DFT results

MACE-MPA-0 (machine-learned potential) gives trigonal MoRuN2 [P-3m1] (remark: doubtful: the cells may differ in a second way, such as a distortion that only some of them made, so their differences needn't come from the stated change) a cell volume per atom of 9.7 Å^3/atom.

MS2 gives Mg2SSe [P-4m2] a cell volume per atom of 24.3 Å^3/atom.

PET-MAD-S 1.6 (machine-learned potential) predicts that Ta5NbN6 [Cm] (at 10 GPa) has a cell volume per atom of 11.1 Å^3/atom.

DFT (PBE) predicts that Al6Se7 [P21/m] (+1% biaxial strain in the (100) plane) has a cell volume per atom of 22.0 Å^3/atom.

In the lab, SbTaO4 (Pnna) shows a volume of 13.37 Å³/atom (diffraction). MACE-MPA-0+D3(BJ) (machine-learned potential) gives orthorhombic SbTaO4 [Cmmm] a cell volume per atom of 13.8 Å^3/atom.

In the lab, CoAl (B2, Pm-3m) at ambient pressure shows a density of 6.14 g/cm³ (from lattice parameters). In the lab, CoAl (CsCl type, Pm-3m) at ambient pressure shows a = 2.862 Å. DFT (PBE) gives B2 CoAl [Pm-3m] (at 10 GPa) a cell length a of 2.804 angstrom, a crystal density of 6.472 g/cc, an average nearest-neighbor distance ⟨d_NN⟩ of 2.428 angstrom, a shortest Co–X distance (X in the first shell) of 2.428 angstrom, a longest Co–neighbour distance in the first coordination sphere of 2.428 angstrom and a ΔV/V_0 of -4.889 %.

DFT-LDA predicts that Li2CuO2 [C2/m] (remark: doubtful) has an energy per atom referenced to the Immm atomic arrangement of 123.3 meV/atom.

r2SCAN meta-GGA gives a sheet of SnSeTe (+1.2% biaxial strain in its plane) (remark: doubtful) an EA of 5.23 eV.